Computed values

[PBEsol] COSc6Zn2 [Fm-3m]: V/N = 16.9 Å³/atom
[r2SCAN] K3SbTe3 [R3m]: V/N = 40.1 Å³/atom; vs observed: K3SbTe3 (P213): volume 40.09 Å³/atom (diffraction)